Calculated properties

formula & symmetry & experimental value & method & remark & net magnetic moment μ [μB/atom] \\
\hline
calcite-type vanadium borate & - & saturation moment per atom = 0.362 μB (single crystal, static magnetisation) & r2SCAN+U & - & 0.40 \\
BeAs2 & I4122 & - & r²SCAN & - & 0.00 \\
tetragonal BeGeAs$_2$ & I$\bar{4}$2d & - & HSEsol & - & 0.00 \\
triclinic Y$_4$Zr$_3$O$_{12}$ & P1 & - & HSE06 & - & 0.00 \\
Sc3MgAg4 & P4/mmm & - & r²SCAN & - & 0.00 \\
tetragonal LaFeSi & P4/nmm & - & r2SCAN+rVV10 & - & 0.00 \\
orthorhombic Ag$_2$SnTeSe$_2$ & Cmc2$_1$ & - & r2SCAN+rVV10 & - & 0.00 \\
tetragonal MgHgSi$_2$As$_4$ & I$\bar{4}$ & - & r²SCAN & - & 0.00 \\
rhombohedral InGeSe$_3$ & R$\bar{3}$ & - & r²SCAN & - & 0.00 \\
hexagonal V$_2$AlN & P6$_3$/mmc & - & r²SCAN & - & 0.00 \\
Cs2Ag2ZrSe4 & C222 & - & r2SCAN+rVV10 & - & 0.00 \\
orthorhombic Th$_4$Ni$_2$C$_5$ & Pmmm & - & r²SCAN & - & 0.00 \\
tetragonal Zr$_4$TiSiSb$_2$ & I4/mcm & - & r²SCAN & the magnetic order is undecided & 0.00 \\
TiCd & P4/nmm & - & PBEsol & - & 0.00 \\
tetragonal Rb$_2$HgGeTe$_4$ & I$\bar{4}$2m & - & r2SCAN+rVV10 & - & 0.00 \\
orthorhombic Hf$_3$Co$_2$Si$_3$ & Cmcm & - & r²SCAN & the magnetic order is undecided & 0.17 \\
tetragonal Zr$_2$PdSb$_3$ & P$\bar{4}$m2 & - & r2SCAN+rVV10 & - & 0.00 \\
triclinic CuFe$_2$Nb$_3$O$_{12}$ & P$\bar{1}$ & - & r2SCAN+U & - & 0.00 \\
tetragonal Rb$_4$BaOF$_4$ & I4/m & - & r²SCAN & - & 0.00 \\
orthorhombic Mg$_2$ZrIr$_3$ & Cmmm & - & r²SCAN & - & 0.00 \\
rhombohedral Li$_2$SrZn$_2$Si$_2$ & R$\bar{3}$m & - & r²SCAN & - & 0.00 \\
orthorhombic Nb$_2$SbS$_{10}$ & P2$_1$2$_1$2 & - & r2SCAN+D4 & - & 0.00 \\
Ag8Se & Cmmm & - & r2SCAN+rVV10 & - & 0.00 \\
monoclinic Ga$_3$AlN$_4$ & Cm & - & B3LYP & - & 0.00 \\